{"formula": "Co4 Ta1 V1", "sg": "F-43m", "case": "-3.6% [001] uniaxial strain", "xc": "DFT (LDA)", "DOS near EF (about ±0.2 eV) [states/eV per atom]": 1.733, "highest spin magnetic moment among all atomic sites [Bohr magnetons]": 0.000}
{"formula": "C1 Cr1 Mn2 Si1", "sg": "I4/mcm", "xc": "DFT-PBE", "magnetic moment per atom [μB/atom]": 0.3}
{"formula": "L12 YIn3", "xc": "optB88-vdW", "bulk modulus K [GPa]": 55}
{"formula": "nitratine (NaNO3)", "sg": "R-3c", "case": "at 4 GPa", "xc": "DFT-PBEsol", "remark": "without LO-TO splitting", "highest phonon wavenumber at q = 0 (without LO–TO splitting) [1/cm]": 1443, "experiment": "NaNO3 (R-3c): highest zone-centre phonon 1384 cm⁻¹ (powder, film, micro-Raman)"}
{"formula": "dibismuth triselenide (Bi2Se3)", "case": "free-standing 2D crystal", "xc": "PBE+D3(BJ)", "ΔHf [eV per atom]": -0.3}
{"formula": "silicon(IV) oxide (SiO2)", "sg": "P6422", "xc": "PET-OMat-S (machine-learned potential)", "lowest zone-center optical phonon frequency (negative if imaginary) [1/cm]": -27.77}
{"formula": "Hf1 N3 Nb2", "sg": "I4/mmm", "case": "-1% [001] uniaxial strain", "xc": "DFT-PBEsol", "lattice parameter a [Å]": 3.126, "lattice constant c [Å]": 13.21, "ρ [g cm⁻³]": 10.46, "mean nearest-neighbor separation [Å]": 2.160, "minimum distance from N to its nearest neighbors [Å]": 2.150, "longest N–neighbour distance in the first coordination sphere [Å]": 2.304}
{"formula": "AgIn2Sn2", "sg": "I4/mmm", "case": "+2% uniaxial strain along [110]", "xc": "DFT-PBEsol", "DOS near EF (about ±0.2 eV) [states/eV per atom]": 0.432, "tension-positive uniaxial stress [GPa]": 0.786}
{"formula": "WGeSi2O8", "sg": "P3", "xc": "MACE-MPA-0 (machine-learned potential)", "lowest zone-center optical phonon frequency (negative if imaginary) [1/cm]": -57.54}
{"formula": "magnesium zirconium trioxide (MgZrO3)", "sg": "P4mm", "xc": "DFT-r2SCAN", "computed bandgap energy [eV]": 2.9}
{"formula": "Mn1 Rb2 Te2", "sg": "Ibam", "xc": "PET-OMat-S (machine-learned potential)", "volume per atom [Å3/atom]": 41, "experiment": "volume 39.08 Å³/atom (diffraction)"}
{"formula": "As2 Mg4 S1", "sg": "P3m1", "case": "P3m1-ordered, unlike-pair fraction 50%", "xc": "DFT-PBEsol", "energy difference ΔE with respect to the P-6m2 arrangement having 100% dissimilar-atom pairs [meV atom⁻¹]": 77.46}
{"formula": "In4 S1 Se3", "sg": "P-3m1", "case": "P-3m1-ordered, unlike-pair fraction 17%", "xc": "DFT (LDA)", "remark": "doubtful: it includes the strain energy of another functional's geometry", "total energy with respect to the P3m1-ordered phase [meV atom⁻¹]": 0.075}
{"formula": "zinc germanium dinitride (ZnGeN2)", "sg": "P3m1", "xc": "DFT-PBEsol", "remark": "without LO-TO splitting", "highest phonon wavenumber at q = 0 (without LO–TO splitting) [1/cm]": 764, "experiment": "ZnGeN2 (Pna21): highest zone-centre phonon 785.9 cm⁻¹ (single crystal, polarized micro-Raman)"}
{"formula": "Mo3 N4 Nb1", "sg": "P-6m2", "case": "under biaxial strain of -1% in the (10-10) plane", "xc": "DFT-PBE", "DOS near EF (about ±0.2 eV) [states/eV per atom]": 0.338}
{"formula": "Co6 Fe1 Mo6", "sg": "R-3m", "xc": "DFT-PBE", "lattice parameter a [Å]": 4.755, "lattice constant c [Å]": 25.37}